LiAg2 [P-62m], -3.6% uniaxial strain along [1-100] by MACE-MPA-0 (machine-learned potential) -> energy relative to the unstrained cell 4.106 meV/atom, uniaxial stress, positive in tension -2.109 GPa
B3AlP2As2 [R3m] by GFN1-xTB (tight binding) -> volume 14 Å³ per atom
Mg3ZnO4 [Pmmm], -2% uniaxial strain along [100] by PBEsol -> static dielectric constant 12
ordered Ge0.5Si2.5N4 [Pm], -3% biaxial (010) strain at constant perpendicular cell length by rev-vdW-DF2 -> hole mass (harmonic mean over directions) 0.980 m_e
cubic CsPbBr3 [Pm-3m], -2.4% [111] uniaxial strain, lateral dimensions fixed by PBE+D3(BJ) (remark: without LO-TO splitting) -> highest zone-center phonon 105 cm⁻¹
HfSnGe2O8 [Cmmm] by SCAN -> volume 11 Å³ per atom
BaSi2 [P6/mmm] by PBE -> volume 26 Å³ per atom; vs observed: volume 26.87 Å³/atom (diffraction)
Ta2GeC [P3m1] by LDA -> density of states at the Fermi level 0.587 states/eV per atom, mean Fermi velocity 3.402 10⁵ m/s
MgS [P3m1], +2% (0001) biaxial strain by r2SCAN -> energy relative to the unstrained cell 6.055 meV/atom, mean in-plane stress, positive in tension 2.098 GPa
C3Si [P-4m2], -1% (001) biaxial strain by RPBE -> static dielectric constant 9
AlB2-type CaSi2 [P6/mmm] by r2SCAN (remark: doubtful) -> mean Fermi velocity 7.080 10⁵ m/s
TaVO5 [Cm] by PBEsol -> density 5.745 g/cm³, mean distance to the nearest neighbour 1.791 Å, lattice constant a 12.38 Å, lattice constant b 3.736 Å, lattice constant c 3.899 Å, β of the conventional cell 90.78 °
ordered CuGa0.5Al0.5O2 [P-3m1] by PBE -> elastic constant C33 485.8 GPa, elastic constant C44 34.83 GPa
GaAlNAs [R3m] by AM05 -> density of states within about 0.2 eV of the Fermi level 0.143 states/eV per atom
TiSn3S7Se [P3m1], -3% uniaxial strain along [11-20] by rev-vdW-DF2 -> energy relative to the unstrained cell 7.709 meV/atom, uniaxial stress, positive in tension -3.606 GPa
ordered W0.5Mo0.5SeTe [P-6m2], +1.5% biaxial (0001) strain at constant perpendicular cell length by B3PW91 (remark: doubtful: the step to a band edge, which was taken from another method's bands, may not hold here) -> calculated band gap 1.0 eV
LiAsO2 [R-3m] by PBE -> volume 11 Å³ per atom
HgMnTe2 [P-4m2] by SCAN -> largest spin moment on one atom 4.201 μB
PtSeTe [P3m1], at 0.5 GPa by r²SCAN+rVV10 -> density of states within about 0.2 eV of the Fermi level 0.291 states/eV per atom, mean Fermi velocity 5.061 10⁵ m/s
In2ScN3 [Cmc2_1] by PET-OMAD-S+D3(BJ) (machine-learned potential) -> bulk modulus 144 GPa
LiCrAsCl [P3m1] by PBE -> hole mass (harmonic mean over directions) 1.786 m_e, largest spin moment on one atom 2.884 μB
PtPdSi2 [Pmc21], +3% shear strain between [010] and [100] by PET-OMAD-S (machine-learned potential) -> energy relative to the unstrained cell 3.064 meV/atom, shear stress 2.270 GPa
GeSSe [P3m1] by PBE+D3(BJ) -> bulk modulus 39 GPa
CoIr [P-3m1] by vdW-DF-cx -> magnetic moment 0.8 μB per atom